Computed values

r2SCAN gives NaPd2Tl3 [Cmcm, no. 63] a V/N of 22.3 Å3/atom.
r2SCAN gives Tb2PdO4 [Cmce, no. 64] a V/N of 13.3 Å3/atom.
r2SCAN gives Mn3Co4Si [I4/mmm, no. 139] a V/N of 11.2 Å3/atom.
r2SCAN predicts that NaSrBP2O8 [Cc, no. 9] has a V/N of 13.0 Å3/atom.
HSE06 predicts that AgCdInSe3 [Cm] has a V/N of 28.6 Å3/atom.
r2SCAN predicts that CuNi3O6 [Cmmm, no. 65] has a V/N of 9.1 Å3/atom.
r2SCAN gives ordered Ta0.5Nb0.5CuAl [Amm2, no. 38] a V/N of 14.4 Å3/atom.
In the lab, TiSb (P63/mmc) shows a volume of 22.91 Å³/atom (diffraction). r2SCAN+rVV10 predicts that NiAs-type TiSb has a V/N of 21.9 Å3/atom.
PBEsol gives Sc4Zn [I4/mmm] a V/N of 21.6 Å3/atom.
r2SCAN+rVV10 gives MgHgSe2 [P-4m2] a V/N of 27.4 Å3/atom.
r2SCAN gives Ba2YbNbO6 [Fm-3m, no. 225] a V/N of 14.8 Å3/atom.
r2SCAN gives Ni5Zn2Sb [Cmmm, no. 65] a V/N of 12.3 Å3/atom.
r2SCAN gives BiSc3Te2 [Immm] a V/N of 26.1 Å3/atom.
r2SCAN gives MnAl2 [I4/mmm, no. 139] a V/N of 14.1 Å3/atom.
In experiments on K2NiP2 (Cmcm), the volume is 24.76 Å³/atom (diffraction). r2SCAN predicts that K2NiP2 [Cmcm, no. 63] has a V/N of 24.4 Å3/atom.
Experimentally, BaCuN (C2/c) has a volume of 20.67 Å³/atom (diffraction). r2SCAN predicts that BaCuN [C2/c, no. 15] has a V/N of 20.7 Å3/atom.
r2SCAN predicts that Hf3GeN2 [P63/mmc] has a V/N of 13.9 Å3/atom.
HSE06+D3 gives Y2Te2Se [Immm, no. 71] a V/N of 30.5 Å3/atom.
r2SCAN predicts that TaV2C [Cmcm, no. 63] has a V/N of 11.8 Å3/atom.
r2SCAN+U predicts that NaFeW2O8 [P2/c, no. 13] has a V/N of 11.8 Å3/atom.
r2SCAN gives Y3InN2 [P63/mmc, no. 194] a V/N of 18.9 Å3/atom.
r2SCAN+rVV10 predicts that ordered Cd0.5Zn0.5Te0.25Se0.75 [C2, no. 5] has a V/N of 26.6 Å3/atom.
r2SCAN predicts that YPdZn [P-62m, no. 189] has a V/N of 19.5 Å3/atom.
Experiment gives CaSO4 (P6222) a volume of 14.73 Å³/atom (diffraction). r2SCAN gives anhydrite III (CaSO4) [P6222, no. 180] a V/N of 14.8 Å3/atom.